Simulation summary

SCAN+rVV10 gives CsPbO6I [P312] (P = 20 GPa) a volume of 14.0 Å³/atom.
r²SCAN+D3(BJ) predicts that BeAg2TiSe4 [I-42m] has a volume of 23.0 Å³/atom.
r2SCAN gives In2Te5 [I4/m] (-1.5% biaxial strain parallel to (001)) a volume of 35.2 Å³/atom. In experiments on unstrained In2Te5 (C2/c), the volume is 35.19 Å³/atom (diffraction).
PBEsol predicts that InGa2Sb3 [I-4m2] (P = 1 GPa) has a volume of 29.9 Å³/atom.